DFT results

crystal & space group & system & method & remark & result & lab value \\
\hline
monoclinic Zn$_5$MgS$_5$Se & #8 & - & r2SCAN & - & energy of formation -1.07 eV per atom & - \\
tetragonal Al-W compound AlW$_4$ & #87 & - & SG4 & - & density of states within about 0.2 eV of the Fermi level 0.481 states/eV per atom & - \\
rhombohedral ordered In$_{0.75}$Ga$_{0.25}$Se & #160 & uniaxial strain ∥ [11$\bar{2}$0]: +1.6% & MACE-MPA-0+D3(BJ) (machine-learned potential) & without LO-TO splitting & top optical phonon 250 cm⁻¹ & - \\
tetragonal Al$_4$PAs$_2$Sb & #121 & - & GFN1-xTB (tight binding) & - & elastic constant C44 40.84 GPa; Poisson's ratio (Hill average) 0.320; Vickers hardness (empirical estimate) 4.355 GPa; longitudinal speed of sound in a polycrystal 5.332 km/s; transverse speed of sound in a polycrystal 2.746 km/s; elastic Debye temperature 325.4 K & - \\
orthorhombic Hf-Al compound HfAl$_5$ & #65 & uniaxial strain ∥ [001]: +2% & HSE06 & - & density of states within about 0.2 eV of the Fermi level 0.452 states/eV per atom; energy relative to the unstrained cell 2.009 meV/atom; uniaxial stress, positive in tension 1.578 GPa & - \\
Ga5N4Sb & Imm2 & - & PET-MAD-S 1.6 (machine-learned potential) & - & lowest optical phonon at the zone centre (negative if imaginary) 75.05 cm⁻¹ & - \\
tetragonal lanthanum palladium silicide LaPdSi & #109 & uniaxial strain ∥ [110]: +2.25% & r2SCAN & - & density of states within about 0.2 eV of the Fermi level 0.590 states/eV per atom; energy relative to the unstrained cell 2.920 meV/atom; uniaxial stress, positive in tension 1.885 GPa & - \\
trigonal ordered Cd$_{0.5}$Hg$_{0.5}$Se & #156 & 2:2 superlattice & PBEsol & doubtful: two programs disagree under PBEsol & lattice thermal conductivity along the c axis at 300 K 1.138 W/(m K) & - \\
cubic Sr-Pt-Ag compound SrPt$_4$Ag & #216 & keeping the CaPt$_4$Ag lattice & PBEsol & - & electron-phonon coupling constant λ 0.361; electrons' mean free path at 300 K 6.475 nm & - \\
hexagonal thallium aluminum oxide TlAlO$_2$ & #194 & - & vdW-DF2 & - & volume 14.4 Å³ per atom & TlAlO2 (R-3m): volume = 14.90 Å³/atom (diffraction) \\
trigonal GeSi$_2$C$_2$Sn & #156 & [1$\bar{1}$00], [11$\bar{2}$0] shear strain component = +3.6% & MVS & - & density of states within about 0.2 eV of the Fermi level 0.112 states/eV per atom & - \\
orthorhombic copper cadmium vanadium oxide CuCdVO$_4$ & #63 & - & PBEsol & doubtful & mean electronic relative permittivity 6.578; long-wavelength refractive index (mean over directions) 2.565 & - \\
monoclinic Au-Ag compound Au$_2$Ag$_3$ & #12 & - & LDA & without LO-TO splitting & top optical phonon 181 cm⁻¹ & - \\
Y4Zr2C5N & Cm & - & r2SCAN & - & mean distance from N to its 6 nearest neighbours 2.430 Å; mean distance from C to its 6 nearest neighbours 2.472 Å & - \\
rhombohedral ordered ZnS$_{0.8}$Se$_{0.2}$ & #160 & - & HSE06 & - & mean electron mass 0.18 electron masses & - \\
monoclinic ordered Cs$_{0.4}$Li$_{0.6}$I & #12 & - & PBEsol & - & volume 37.3 Å³ per atom & - \\
cubic platinum silicide PtSi$_2$ & #225 & - & vdW-DF2 & - & density of states within about 0.2 eV of the Fermi level 0.389 states/eV per atom; mean Fermi velocity 6.746 10⁵ m/s; Drude plasma energy (mean over directions) 5.482 eV; resistivity times mean free path, ρλ (mean over directions) 13.00 10⁻¹⁶ Ω m² & - \\
In3GaP2Sb2 & C2/m & - & PBEsol & - & bulk modulus 66 GPa & - \\
Rb4Au2HCl & P2/m & - & HISS & - & bulk modulus 11 GPa & - \\
hexagonal Sr-Cd compound SrCd$_5$ & #191 & - & PBEsol & - & density of states within about 0.2 eV of the Fermi level 0.407 states/eV per atom & - \\
cubic In$_6$Cd$_4$O$_{12}$Te & #217 & - & PBEsol & - & Poisson's ratio (Hill average) 0.402; longitudinal speed of sound in a polycrystal 4.270 km/s; transverse speed of sound in a polycrystal 1.727 km/s; elastic Debye temperature 214.7 K & - \\
ReNCl4 & I4 & at 4 GPa & r2SCAN & - & computed band gap 0.96 eV & - \\
tetragonal ordered Sn$_{0.5}$Ge$_{0.5}$O$_2$ & #119 & under biaxial strain of +2% in the (001) plane & PBEsol & without LO-TO splitting & top optical phonon 736 cm⁻¹ & - \\
monoclinic In$_4$PN$_2$Sb & #6 & - & PET-OMAD-S (machine-learned potential) & - & volume 21.3 Å³ per atom & - \\